{"formula": "NbRu5Al4", "sg": "#123", "case": "at a pressure of 1.5 GPa", "xc": "r²SCAN", "unit-cell parameter a [Å]": 3.038, "cell length c [Å]": 14.91, "mass density [g/cm^3]": 8.522, "mean nearest-neighbour distance [Å]": 2.599, "shortest Al–neighbor distance in the first coordination shell [Å]": 2.559, "longest Al–X distance (X = first-shell neighbor) [Å]": 3.119}
{"formula": "Ru2TaVO8", "sg": "#44", "case": "-1.2% isotropic strain within the (010) plane", "xc": "r²SCAN", "unit-cell parameter a [Å]": 6.528, "unit-cell parameter b [Å]": 6.706, "cell length c [Å]": 5.678, "mass density [g/cm^3]": 7.509, "mean nearest-neighbour distance [Å]": 1.919, "shortest V–neighbor distance in the first coordination shell [Å]": 1.825}
{"formula": "Al3Ga4N4P3", "sg": "#44", "xc": "r²SCAN+rVV10", "unit-cell parameter a [Å]": 3.475, "unit-cell parameter b [Å]": 3.478, "cell length c [Å]": 33.66, "mass density [g/cm^3]": 4.153, "mean nearest-neighbour distance [Å]": 2.080, "shortest P–neighbor distance in the first coordination shell [Å]": 2.271}
{"formula": "As2O3", "sg": "R3m", "case": "-2% uniaxial strain along [1-100]", "experiment": "unstrained As2O3 (amorphous): density = 3.702 g/cm³", "xc": "HSE06+D3", "unit-cell parameter a [Å]": 5.231, "mass density [g/cm^3]": 3.581, "mean nearest-neighbour distance [Å]": 1.788, "shortest As–neighbor distance in the first coordination shell [Å]": 1.785, "longest As–X distance (X = first-shell neighbor) [Å]": 1.794, "average Poisson strain [%]": 0.683}
{"formula": "Cu2ZnGeTe4", "sg": "I-42m", "experiment": "a = 5.999 Å (reported as stannite, Cu/Zn disorder likely, X-ray diffraction), density = 6.067 g/cm³ (stannite, 300 K, X-ray)", "xc": "r²SCAN", "unit-cell parameter a [Å]": 6.025, "cell length c [Å]": 11.99, "mass density [g/cm^3]": 5.919, "mean nearest-neighbour distance [Å]": 2.580, "shortest Te–neighbor distance in the first coordination shell [Å]": 2.554, "longest Te–X distance (X = first-shell neighbor) [Å]": 2.667}
{"formula": "Mn3Ge", "sg": "#194", "case": "at a pressure of 4 GPa", "experiment": "Mn3Ge (D0_19, P63/mmc) at ambient pressure: a = 5.347 Å (composition Mn3.4Ge)", "xc": "PBEsol", "unit-cell parameter a [Å]": 5.054, "cell length c [Å]": 4.083, "mass density [g/cm^3]": 8.731, "mean nearest-neighbour distance [Å]": 2.465, "shortest Ge–neighbor distance in the first coordination shell [Å]": 2.528, "longest Ge–X distance (X = first-shell neighbor) [Å]": 2.537}
{"formula": "Pd6In2SnSb", "sg": "P-6m2", "xc": "r²SCAN", "unit-cell parameter a [Å]": 4.428, "cell length c [Å]": 11.12, "mass density [g/cm^3]": 9.746, "mean nearest-neighbour distance [Å]": 2.677}
{"formula": "Cs3Cl2Br", "sg": "#187", "case": "+1.6% axial strain in the [0001] direction", "xc": "PBEsol", "unit-cell parameter a [Å]": 4.761, "cell length c [Å]": 13.06, "mass density [g/cm^3]": 3.558, "mean nearest-neighbour distance [Å]": 3.488, "shortest Br–neighbor distance in the first coordination shell [Å]": 3.575, "longest Br–X distance (X = first-shell neighbor) [Å]": 3.575}
{"formula": "Ni2Pd8Ga", "sg": "#12", "case": "FM", "xc": "PBEsol", "unit-cell parameter a [Å]": 13.59, "unit-cell parameter b [Å]": 3.868, "cell length c [Å]": 5.994, "mass density [g/cm^3]": 11.36, "mean nearest-neighbour distance [Å]": 2.612, "conventional unit-cell parameter β [deg]": 105.6}
{"formula": "NbAu6Ag", "sg": "#12", "xc": "r²SCAN", "unit-cell parameter a [Å]": 9.057, "unit-cell parameter b [Å]": 4.162, "cell length c [Å]": 8.354, "mass density [g/cm^3]": 16.44, "mean nearest-neighbour distance [Å]": 2.864, "conventional unit-cell parameter β [deg]": 117.5}
{"formula": "carbon diselenide", "sg": "#136", "case": "at a pressure of 6 GPa", "xc": "r²SCAN+D3(BJ)", "remark": "doubtful", "unit-cell parameter a [Å]": 4.869, "cell length c [Å]": 5.467}
{"formula": "kagome iron germanide", "case": "+3% axial strain in the [0001] direction", "experiment": "FeGe (B35 (CoSn-type) kagome, above CDW transition, P6/mmm): a = 4.983, c = 4.049 Å (single crystal, 150 K, synchrotron single-crystal XRD)", "xc": "r²SCAN", "unit-cell parameter a [Å]": 4.969, "cell length c [Å]": 4.235, "mass density [g/cm^3]": 7.067, "mean nearest-neighbour distance [Å]": 2.509, "shortest Fe–neighbor distance in the first coordination shell [Å]": 2.485, "longest Fe–X distance (X = first-shell neighbor) [Å]": 2.558}
{"formula": "Ba2Cu2BiAs", "sg": "#187", "case": "P-6m2 ordering, 0% unlike pairs", "xc": "r²SCAN", "unit-cell parameter a [Å]": 4.540, "cell length c [Å]": 9.440, "mass density [g/cm^3]": 6.758, "mean nearest-neighbour distance [Å]": 2.896}
{"formula": "C2H9N4O4P", "sg": "#9", "experiment": "a = 6.683, b = 6.753, c = 16.243 Å (single crystal, 80 K, single-crystal X-ray diffraction, on the paper's own axes)", "xc": "HSE06+D3", "unit-cell parameter a [Å]": 6.576, "unit-cell parameter b [Å]": 6.709, "cell length c [Å]": 16.33, "mass density [g/cm^3]": 1.706, "mean nearest-neighbour distance [Å]": 1.140, "conventional unit-cell parameter β [deg]": 95.90}
{"formula": "Zr4Ti4CuAg3", "sg": "#8", "xc": "r²SCAN", "unit-cell parameter a [Å]": 8.840, "unit-cell parameter b [Å]": 8.832, "cell length c [Å]": 6.163, "mass density [g/cm^3]": 6.974, "mean nearest-neighbour distance [Å]": 2.816, "conventional unit-cell parameter β [deg]": 111.0}
{"formula": "Nb5Ir", "sg": "#65", "xc": "r²SCAN", "unit-cell parameter a [Å]": 4.569, "unit-cell parameter b [Å]": 9.812, "cell length c [Å]": 4.594, "mass density [g/cm^3]": 10.59, "mean nearest-neighbour distance [Å]": 2.797, "shortest Nb–neighbor distance in the first coordination shell [Å]": 2.793}